Calculated properties

Y-Tl compound Y3Tl in Pm-3m / DFT (PBEsol) / density: 7.147 g/cm³ / mean nearest-neighbour (NN) spacing: 3.382 Å / unit-cell parameter a: 4.784 Å / ⟨d_NN⟩ (Y site, 12-fold coordination): 3.382 Å
CsO2Cl in Cmcm, -1.5% biaxial strain parallel to (100) / r2SCAN0 / theoretical bandgap energy: 5.29 eV
Ti6C3S2 in C2/m, +1% biaxial strain parallel to (100) / DFT (PBEsol) / atomic volume: 13.0 Å³ per atom
KLiZnS2 in I-4m2, on the lattice of RbLiZnS2 / PBEsol0 / theoretical E_g (direct): 4.262 eV
MoPO5 in C2/c / HSE06 hybrid DFT / largest local magnetic moment (spin contribution): 0.877 μB
MnIrO4 (manganese iridium oxide) in P2/m, -2% biaxial strain parallel to (100) / DFT-LDA / magnetic moment per atom: 0.39 μB/atom
Rh5GaAs (rhodium gallium arsenide) in P4/mmm / r2SCAN meta-GGA / reflectivity R(λ = 589 nm): 63.44 % / n at 589 nm: 3.201 / k at 193 nm: 1.603
Y-Ru-Al compound Y3Ru2Al in P4/mmm / DFT (PBEsol) / bulk modulus K: 97 GPa
Fe-Pt-Pd-Ni compound Fe3Pt2PdNi6 in Pmm2 / HSE06 hybrid DFT (remark: doubtful: it includes the strain energy of another functional's geometry) / formation energy from the elements: -0.34 eV per atom
Hg2Ge2Sb3P in C2 / MACE-MPA-0 (machine-learned potential) (remark: without LO-TO splitting) / highest phonon wavenumber at q = 0 (without LO–TO splitting): 272 cm⁻¹
anatase titanium dioxide, uniaxial [100] strain of -1.5% / MS0 / atomic volume: 11.5 Å³ per atom; vs measured: unstrained TiO2 (I41/amd): volume 11.17 Å³/atom (diffraction)
MnPdS2 (manganese palladium sulfide) in R-3m / r2SCAN meta-GGA (remark: doubtful: it relaxed to a cell whose proportions differ from the given one's by over 8%) / atomic volume: 17.7 Å³ per atom
C8H6N2S6 in P21/c, at a pressure of 1.5 GPa / PET-OMat-S+D3(BJ) (machine-learned potential) / atomic volume: 11.9 Å³ per atom; vs measured: C8H6N2S6 (P21/c) at ambient pressure: volume 13.60 Å³/atom (150 K, diffraction)
AuNCO in Pm / HSE06 hybrid DFT / onset energy of strong light absorption (abs. coeff. 10/μm): 2.018 eV / reflectivity R(λ = 589 nm): 25.41 % / n at 589 nm: 2.925 / k at 589 nm: 0.530 / n at 193 nm: 1.946 / k at 193 nm: 1.697
TaCoSi (tantalum cobalt silicide) in Pnma / WC / atomic volume: 13.0 Å³ per atom
Fe2Au5Si (iron gold silicide) in Pbam / r2SCAN meta-GGA (remark: not the ground state) / theoretical bandgap energy: 0.00 eV
PdPt2NiGe2 in P3m1 / DFT-LDA / N(E) within ~0.2 eV of E_F: 0.377 states/eV per atom
Sr2WAgO6 (strontium tungsten silver oxide) in C2/m, uniaxial [001] strain of +2.4% / r2SCAN meta-GGA / theoretical bandgap energy: 0.00 eV
PbGe2Si5 in Pmm2, at 2 GPa / r2SCAN+rVV10 (remark: doubtful) / k at 589 nm: 0.725
YInOTe2 in P4/nmm / r2SCAN meta-GGA / formation energy from the elements: -1.79 eV per atom
MoCo7 in P-6m2 / r2SCAN meta-GGA (remark: doubtful) / magnetic moment per atom: 1.21 μB/atom
GaAuTe2 (gallium gold telluride) in R-3m / PET-MAD-S 1.6 (machine-learned potential) / formation energy from the elements: -0.10 eV per atom
Cs2GeClBr3 in Immm, -2% biaxial strain parallel to (001) / WC / theoretical E_g (direct): 1.224 eV
Ta2MoS4Te2 in P3m1 / HSE06+D3(BJ) (remark: doubtful: it includes the strain energy of another functional's geometry) / formation energy from the elements: -0.91 eV per atom
BiAsTe3 in R3m / AFQMC / cohesion energy: 2.658 eV per atom
yttrium chloride (YCl3) in P63/m / revM06 / theoretical E_g (direct): 7.161 eV
barium titanium selenide (BaTiSe3) in P3m1, sheared by +1.5% between the [0001] and [11-20] axes / DFT (PBEsol) (remark: doubtful) / average high-frequency dielectric constant: 15.69 / long-wavelength index of refraction (isotropic average): 3.961; vs measured: unstrained BaTiSe3 (P31c): refractive index 3.2 (in the basal plane, polarised FTIR with ellipsometry)
Pb3Cd2Se5 (lead cadmium selenide) in R-3m, uniaxial [11-20] strain of +1% / DFT (PBEsol) / strain-induced change in total energy: 0.432 meV/atom / axial stress under uniaxial loading (tensile positive): 0.582 GPa
Al3BP4 in R3m / revTPSS / direction-averaged hole mass m_h (harmonic mean): 0.345 m0
AcFeO6Br in P312 / DFT (PBEsol) / magnetic moment per atom: 0.22 μB/atom
Mn-Fe-Pt-Ga compound MnFePt4Ga2 in P4/mmm / DFT-LDA / lowest ω_opt(Γ) (< 0 if imaginary): 65.49 cm⁻¹
InAlPSb in P2221 / optPBE-vdW (remark: doubtful: the gap is so narrow that the bands may be inverted) / direction-averaged hole mass m_h (harmonic mean): 0.078 m0